DFT results

Q: What does r²SCAN give for β-Bi$_2$Mo$_2$O$_9$ (remark: of the electrons alone, at long wavelengths)?
A: The refractive index n is 2.23 and the birefringence magnitude is 0.0465.

Q: What does PBE0 give for K2Hg3Sn2S8 (Aea2) (on the r2SCAN+rVV10 structure)?
A: The theoretical minimum direct band gap is 3.58 eV.

Q: What does RPBE give for P-phase sodium niobium oxide?
A: The E$_f$ is -2.36 eV atom⁻¹.
In the lab, NaNbO3 (Pbcm) shows a formation enthalpy of -1287 kJ/mol, or -2.668 eV/atom (orthorhombic, 298 K).

Q: What does optB88-vdW give for orthorhombic cesium copper iodide (CsCu$_2$I$_3$) (Cmcm)?
A: The lattice constant a is 9.999 Å, the unit-cell edge length b is 13.168 Å and the unit-cell parameter c is 6.351 Å.
As measured, it has a = 10.548, b = 13.172, c = 6.097 Å (diffraction, on the paper's own axes).

Task: estimate the PBEsol result for cubic sodium iodide (Fm$\bar{3}$m).
Answer: E$_f$ -1.26 eV atom⁻¹
In the lab, it shows a formation enthalpy of -1.491 eV/atom (compiled standard enthalpy).

Q: What does MS2 give for karrooite (magnesium dititanate)?
A: The lattice constant a is 3.732 Å, the unit-cell edge length b is 9.719 Å and the unit-cell parameter c is 9.997 Å.
When MgTi2O5 (Cmcm) is measured, a = 3.745, b = 9.749, c = 9.991 Å (powder XRD, on the paper's own axes).

Q: What does MS2 give for B1 silver(I) chloride?
A: The E$_f$ is -0.39 eV atom⁻¹.
Measurements on it find a formation enthalpy of -127 kJ/mol (298.15 K).

Task: estimate the PBE+D3 result for delta-NaAsSe$_2$.
Answer: lattice constant a 5.747 Å, unit-cell edge length b 23.784 Å and unit-cell parameter c 11.653 Å
In the lab, it shows a = 5.83, b = 24.27, c = 11.82 Å (diffraction, on the paper's own axes).